DFT results

crystal & symmetry & method & result & expt. \\
\hline
SrCaScVO6 & No. 82 & PBE & density 4.397 g/cm3; ⟨dNN⟩ 2.037 Å; a 5.505 Å; c lattice constant 7.965 Å; average distance from Sr to its 12 nearest neighbors 2.790 Å; average distance from Ca to its 12 nearest neighbors 2.782 Å & - \\
Na3LiC4 & No. 25 & PBE & density 1.540 g/cm3; ⟨dNN⟩ 1.885 Å; a 4.099 Å; unit-cell parameter b 5.276 Å; c lattice constant 6.180 Å; average distance from Li to its 7 nearest neighbors 2.641 Å & - \\
InAl2Ga3N6 & No. 1 & PBEsol & density 5.480 g/cm3; ⟨dNN⟩ 1.924 Å; a 5.568 Å; unit-cell parameter b 5.570 Å; c lattice constant 6.119 Å; average distance from Ga to its 4 nearest neighbors 1.959 Å & - \\
In2Ga2As2BiSb & No. 6 & PBEsol & density 6.051 g/cm3; ⟨dNN⟩ 2.559 Å; average distance from Bi to its 4 nearest neighbors 2.747 Å; average distance from Sb to its 4 nearest neighbors 2.701 Å & - \\
In2AlGaO6 & No. 146 & PBE & density 6.226 g/cm3; ⟨dNN⟩ 1.996 Å; a 5.290 Å; c lattice constant 13.94 Å; average distance from Al to its 6 nearest neighbors 1.966 Å; average distance from Ga to its 6 nearest neighbors 2.063 Å & - \\
HfZrTiGeO8 & No. 82 & PBE & density 6.638 g/cm3; ⟨dNN⟩ 1.887 Å; a 4.953 Å; c lattice constant 10.57 Å; average distance from Ge to its 4 nearest neighbors 1.802 Å; average distance from Ti to its 4 nearest neighbors 1.866 Å & - \\
CsKAgInCl6 & No. 216 & PBEsol & density 3.675 g/cm3; ⟨dNN⟩ 2.758 Å; a 10.32 Å; average distance from Cs to its 12 nearest neighbors 3.648 Å; average distance from K to its 12 nearest neighbors 3.648 Å & - \\
monoclinic zirconium oxide & - & PBEsol & density 5.856 g/cm3; ⟨dNN⟩ 2.084 Å; a 5.131 Å; unit-cell parameter b 5.215 Å; c lattice constant 5.297 Å; lattice angle β of the conventional cell 99.59 deg & density = 5.89 g/cm³ (monoclinic, 298 K), a = 5.145, b = 5.208 Å (monoclinic (baddeleyite), on the paper's own axes) \\